ScRh6C2Se2 (space group Pm, no. 6), +2% isotropic strain within the (010) plane; PET-MAD-S 1.6 (machine-learned potential); strain energy 4.926 meV/atom; ⟨σ∥⟩ (tension positive) 2.672 GPa
SrZn2Ge2 (space group I4/mmm, no. 139); DFT (r2SCAN); lattice parameter a 4.386 Å; c-axis length 10.54 Å; mass density 5.960 g/cm^3; average distance from each atom to its closest neighbor 2.719 Å; vs experiment: a = 4.391, c = 10.632 Å (powder XRD)
chalcopyrite AgAlSe2 (space group I-42d, no. 122); DFT-PBE; lowest optical phonon frequency at Γ (imaginary shown as negative) 28.00 1/cm
CoAg (space group P-6m2, no. 187); revPBE; DOS within ~0.2 eV of EF 0.919 states/eV per atom; mean Fermi velocity ⟨vF⟩ 3.690 10⁵ m/s; spin polarization near the Fermi level -68.11 %; highest spin magnetic moment among all atomic sites 1.885 μB
ordered Sc0.25Ga0.5Al0.25N (space group Pm, no. 6), under uniaxial strain of +2% in the [010] direction; DFT-PBE (remark: doubtful); orientationally averaged effective hole mass (harmonic average) 3.008 m0
Ti2Cl3I3 (space group Pm), +2.25% uniaxial strain along [010]; vdW-DF-cx; atomic volume 30.4 Å^3/atom
NbPdCo2Si4 (space group Pm), at 8 GPa; DFT (r2SCAN); DOS within ~0.2 eV of EF 0.417 states/eV per atom
CrZrO3 (space group Pnma, no. 62); DFT-PBEsol (remark: not the ground state); highest spin magnetic moment among all atomic sites 3.506 μB
ordered ZrS1.25Se0.75 (space group Pm, no. 6); DFT-PBE (remark: doubtful: it includes the strain energy of another functional's geometry); formation energy from the elements -1.50 eV atom⁻¹
MnNi2Zn (space group Pmmm, no. 47), applied [010]–[100] shear of +1.5%; DFT-PBE; average distance from each atom to its closest neighbor 2.506 Å; shortest Mn–neighbor distance in the first coordination shell 2.503 Å; longest Mn bond length in the first coordination shell 3.193 Å
ordered Si2.25Ge0.75N4 (space group P1, no. 1), biaxially strained by -1.5% in the (100) plane, cell otherwise fixed; DFT (r2SCAN); lowest optical phonon frequency at Γ (imaginary shown as negative) 156.2 1/cm; average high-frequency dielectric constant 4.156; isotropically averaged refractive index n(λ → ∞) 2.039
Cd3SSeTe (space group Cm, no. 8), Cm ordered phase, 57% dissimilar pairs; DFT-PBE; configurational energy relative to the ordered Cm structure containing 71% unlike pairs 3.673 meV/atom
ordered Sn0.5Si0.5O2 (space group P21/c, no. 14), under uniaxial strain of +2% in the [100] direction; DFT (LDA); me* 0.30 m0
alpha-Zr (space group P63/mmc, no. 194); MACE-MPA-0 (machine-learned potential) (remark: without LO-TO splitting); highest-frequency Γ mode without LO–TO splitting 108 1/cm
PdFe (space group P-6m2, no. 187), same cell size and shape as CoFe; LAK; net spin moment 1.53 μB per atom; vs experiment: unstrained PdFe (alloy, Fm-3m): saturation moment per atom = 1.685 μB (magnetic induction)
AgGaSSe (space group I212121); DFT-PBEsol; orientationally averaged effective hole mass (harmonic average) 0.215 m0
Cs2O (space group R-3m, no. 166), -1% isotropic strain within the (0001) plane; DFT (LDA); calculated lowest direct bandgap 2.055 eV; vs experiment: unstrained Cs2O (R-3m): smallest direct gap = 2.2 eV (powder, 4.2 K, optical absorption)
Al2AsSb (space group R3m); DFT-PBEsol; atomic volume 26.0 Å^3/atom
ordered In0.5Ga0.5N (space group R-3m, no. 166); rev-vdW-DF2 (remark: doubtful: the gap is so narrow that the bands may be inverted); me* 0.38 m0
ordered Al0.25In0.5Ga0.25As (space group P-42m, no. 111), uniaxial ε_[001] = +1.6%, ε⊥ = 0; HSE06@PBE; calculated band gap 0.84 eV
CoAg2Al3 (space group P3m1, no. 156); DFT-PBE; atomic volume 15.4 Å^3/atom
mu-Ta7Co6, applied [0001]–[11-20] shear of +0.75%; DFT-PBEsol; DOS within ~0.4 eV of EF 1.021 states/eV per atom; strain energy 0.213 meV/atom; shear stress τ 0.659 GPa
wurtzite ZnTe (space group P63mc, no. 186); MACE-MPA-0 (machine-learned potential); polycrystalline shear modulus in the Voigt-Reuss-Hill approximation 20.79 GPa; VRH Young's modulus 54.32 GPa; second-order elastic constant C11 76.68 GPa; second-order elastic constant C12 36.89 GPa; second-order elastic constant C13 26.41 GPa; second-order elastic constant C33 88.12 GPa; vs experiment: ZnTe (F-43m): shear modulus = 23.5 GPa; ZnTe (zincblende, F-43m): Young's modulus = 64 GPa (isotropic polycrystal average)
Sn3Si4Ge7 (space group R3m, no. 160), +1.5% isotropic strain within the (0001) plane; DFT-PBE; strain energy 4.400 meV/atom; ⟨σ∥⟩ (tension positive) 1.911 GPa
Al2PAs (space group Cm), at 3 GPa; DFT-PBEsol; longest As bond length in the first coordination shell 2.430 Å; relative volume change -3.449 %
Sn5ZnO6 (space group P4mm, no. 99); HSE06@PBE; calculated band gap 0.96 eV
HgGeO3 (space group R32), at 6 GPa; DFT (LDA); atomic volume 11.0 Å^3/atom
Zn2SnSe2Te (space group P3m1, no. 156), P = 1.5 GPa; DFT-PBE; lattice parameter a 4.058 Å; c-axis length 11.12 Å; mass density 5.602 g/cm^3; average distance from each atom to its closest neighbor 2.597 Å; mean distance between the zinc site and the 6 closest atoms 2.997 Å
O1-NiO2 (space group P-3m1); PET-OMat-S+D3(BJ) (machine-learned potential); atomic volume 10.0 Å^3/atom
Zn2SSe (space group P3m1), +1.5% uniaxial strain along [11-20]; MACE-MPA-0 (machine-learned potential); strain energy 1.146 meV/atom; σ_uniaxial (tensile > 0) 1.108 GPa
Ba2TaZrO6 (space group P4/mmm), at 2.5 GPa; DFT (r2SCAN); atomic volume 14.1 Å^3/atom
TaW2 (space group Fmmm, no. 69), under uniaxial strain of +2.4% in the [001] direction; DFT-PBEsol; atomic volume 16.4 Å^3/atom